| crystal | space group | case | experiment | theory | result |
|---|---|---|---|---|---|
| tetragonal tantalum mononitride | I4_1md | (001) plane strained biaxially by +2.4%, remaining dimensions unchanged | unstrained TaN (ε, hexagonal, P-62m): band gap = 0 eV (a metal, no gap) | evGW0@PBEsol | computed band gap 0.94 eV |
| Lu2PtAl3 | R-3m | - | - | r2SCAN | mass per unit volume 9.447 g/cm^3; average nearest-neighbour interatomic distance 2.823 Å; unit-cell parameter a 5.415 Å; cell length c 13.00 Å; Lu-site bond length averaged over the 16 nearest neighbours 3.189 Å |
| hexagonal Cu2InGaO4 | P-6m2 | - | - | r2SCAN+D3(BJ) | formation energy -1.37 eV atom⁻¹ |
| orthorhombic CaAg2GeS4 | I222 | uniaxial strain ε = -0.75% along [100] | - | AM05 | computed band gap 0.22 eV |
| orthorhombic TiIrAl2 | Cmmm | - | - | PBEsol+DMFT | largest long-lived d-shell local moment in the paramagnetic state 0.391 μ_B; largest unscreened (instantaneous) d-shell local moment 1.671 μ_B; mass enhancement m*/m 1.292 |
| ZrNbAlC | P-3m1 | - | - | LDA | cell volume per atom 15.4 Å³ per atom |
| orthorhombic CoNiAgCu | Pmm2 | - | - | EAM (force field) | lowest zone-center optical phonon frequency (negative if imaginary) 88.60 cm-1 |
| trigonal CsInRuH6 | P312 | - | - | r2SCAN | conduction-band effective mass 1.19 m₀ |
| tetragonal BaMgRh2N2 | P4/mmm | - | - | HSE06 | compression modulus 98 GPa |
| tetragonal Al3PSb2 | I-4m2 | under biaxial strain of -1% in the (110) plane | - | r2SCAN | lowest zone-center optical phonon frequency (negative if imaginary) 66.37 cm-1; average lattice thermal conductivity at 300 K 32.30 W/mK; phonon thermal conductivity perpendicular to the c-axis at 300 K 36.08 W/mK; directionally averaged lattice thermal conductivity at 300 K without isotope scattering 33.07 W/mK |
| scheelite-type zirconium orthosilicate | - | - | volume = 9.81 Å³/atom (diffraction) | PET-OMat-S (machine-learned potential) | cell volume per atom 10.1 Å³ per atom |
| monoclinic Nb2Ta | C2/m | uniaxial strain ε = +1% along [100] | - | r2SCAN | longest Ta bond length in the first coordination shell 2.887 Å |